First-principles data

| crystal | space group | system | theory | remark | result | experimental value |
|---|---|---|---|---|---|---|
| Ta-Mo-Ir-Rh compound TaMoIrRh | Pmmm | - | r2SCAN+rVV10 | - | DOS near E$_{F}$ (about ±0.4 eV) 0.717 states/eV per atom | - |
| YBiO$_{3}$ (yttrium bismuth oxide) | P3m1 | 1/1 SL | SevenNet-0 (machine-learned potential) | - | bulk elastic modulus 109 GPa | - |
| Ni2C | P63/mmc | - | PBEsol | - | DOS near E$_{F}$ (about ±0.4 eV) 0.268 states/eV per atom | - |
| Zn$_{2}$HfSnO$_{6}$ (zinc hafnium tin oxide) | R3 | 2/2 SL | SevenNet-0+D3(BJ) (machine-learned potential) | - | enthalpy of formation -2.18 eV per atom | - |
| Np-Al-Ga compound NpAlGa | P6/mmm | 1/1 SL | HSE06 | - | magnetic moment 1.49 μB/atom | - |
| ordered Hg$_{0.5}$Cd$_{0.5}$S$_{0.5}$Te$_{0.25}$Se$_{0.25}$ | R3m | 1/1 SL | MACE-MPA-0 (machine-learned potential) | - | V/N 30.2 A^3/atom | - |
| antiperovskite Ca$_{3}$SnO | Pm$\bar{3}$m | - | LDA | doubtful: it includes the strain energy of another functional's geometry | enthalpy of formation -1.85 eV per atom | - |
| LaCo$_{2}$BC | I4mm | - | mTASK | - | DOS near E$_{F}$ (about ±0.4 eV) 0.326 states/eV per atom | - |
| CuAu-ordered copper indium sulfide | P$\bar{4}$m2 | - | r²SCAN | - | enthalpy of formation -0.66 eV per atom | CuInS2 (I-42d): formation enthalpy = -222 kJ/mol (give or take 0.034, from 902 to 1,110 K, by Knudsen-cell mass spectrometry) |
| palladium diselenide | Pa$\bar{3}$ | - | PBEsol+DMFT | - | largest screened d-shell local moment in the paramagnetic phase 0.074 μ_B; maximum equal-time d-shell moment 0.895 μ_B; quasiparticle mass enhancement factor m*/m$_{b}$ 1.086 | - |
| ZrTaNbN (zirconium tantalum niobium nitride) | P4mm | 1/1 SL | LAK | - | enthalpy of formation -0.89 eV per atom | - |
| Mg2SeS | Pmc21 | 1 + 1 superlattice | PBEsol | - | electron band mass 0.22 m_e | - |
| ScCuSi (scandium copper silicide) | P6$_{3}$/mmc | - | optB88-vdW | - | DOS near E$_{F}$ (about ±0.4 eV) 0.480 states/eV per atom | - |
| V-Fe-Pt compound VFe$_{2}$Pt$_{2}$ | C2/m | - | PBEsol+DMFT | - | largest screened d-shell local moment in the paramagnetic phase 1.677 μ_B; maximum equal-time d-shell moment 2.351 μ_B; quasiparticle mass enhancement factor m*/m$_{b}$ 2.867 | - |
| Tm-Cd compound TmCd$_{3}$ | Pm$\bar{3}$m | - | HSE06 | - | DOS near E$_{F}$ (about ±0.4 eV) 0.579 states/eV per atom; spin polarisation of the electronic states near the Fermi level -14.52 %; maximum atom-resolved spin moment 1.071 μ_B | - |
| TaMoCoRh | Pmmm | - | HSE12 | - | V/N 14.0 A^3/atom | - |